Computed values

We ran DFT (PBEsol) on Pb5S4Se in R3m and found that its average volume per atom is 28.0 Å^3/atom.
When Ba2AlAsO6 in Fm-3m is calculated with HSE06 hybrid DFT, the density is 6.721 g/cm^3, the nearest-neighbor distance averaged over all atoms is 2.065 angstrom, the a is 7.758 angstrom and the ⟨d⟩ from the As site to its 6 NNs is 1.881 angstrom.
We ran PBE0 on ScBiS3 in P21/m and found that its computed bandgap energy is 2.60 eV.
We ran DFT (PBEsol) on InAl4N5 in R-3m and found that its computed minimum direct band gap is 3.213 eV. As measured, Al0.8In0.2N (alloy, P63mc) has a band gap of 4.24 eV (film, along c, 300 K, spectroscopic ellipsometry).